First-principles data

Ac2B4O9 in P-1
functional: r²SCAN
volume: 11.0 Å^3/atom

YMg4Cu intermetallic in Pmma, #51
functional: r²SCAN
volume: 22.0 Å^3/atom

cesium cerium tin sulfide Cs2Ce2SnS6 in C2/m, #12
functional: r2SCAN+rVV10
volume: 32.4 Å^3/atom

Ca2 La1 Pd1 Pt2 Sn3 in Amm2, #38
functional: r²SCAN
volume: 22.8 Å^3/atom

Rb5InPb8 intermetallic in R-3m, #166
functional: r²SCAN
volume: 40.3 Å^3/atom

sodium plutonium hafnium sulfide Na2PuHfS4 in P2/m, #10
functional: r²SCAN
volume: 21.6 Å^3/atom

CsNH2 in P1
functional: r²SCAN
volume: 18.9 Å^3/atom

ordered Ba0.25Ca0.75F2 in Pm-3m, #221
functional: r²SCAN
volume: 15.0 Å^3/atom

YMgPd2 intermetallic in Fm-3m, #225
functional: r²SCAN
volume: 18.9 Å^3/atom

Fe5Pd7 intermetallic in C2/m, #12
functional: r²SCAN
volume: 14.0 Å^3/atom

B4 Mo3 O12 Pm1 in R32, #155
functional: r2SCAN+U
volume: 11.2 Å^3/atom

Ho2Cu2O5 in Pna21
functional: r²SCAN
volume: 12.9 Å^3/atom
measured: volume = 13.10 Å³/atom (diffraction)

Sc2Ni3Sn2 intermetallic in R3m, #160
functional: r²SCAN
volume: 16.7 Å^3/atom

UAsTe in P4/nmm
functional: r2SCAN+rVV10
volume: 25.8 Å^3/atom
measured: volume = 25.36 Å³/atom (diffraction)

Ta5NbRu6 intermetallic in Immm, #71
functional: r²SCAN
volume: 15.7 Å^3/atom

thallium tungsten oxide Tl4WO5 in I4/m, #87
functional: r²SCAN
volume: 18.1 Å^3/atom